NH4Ho(SO4)2·H2O (P21/c): theory against experiment

Volume. Calculations give 9.94 Å³/atom with r²SCAN. Experiment gives 10.07 Å³/atom (296 K, diffraction).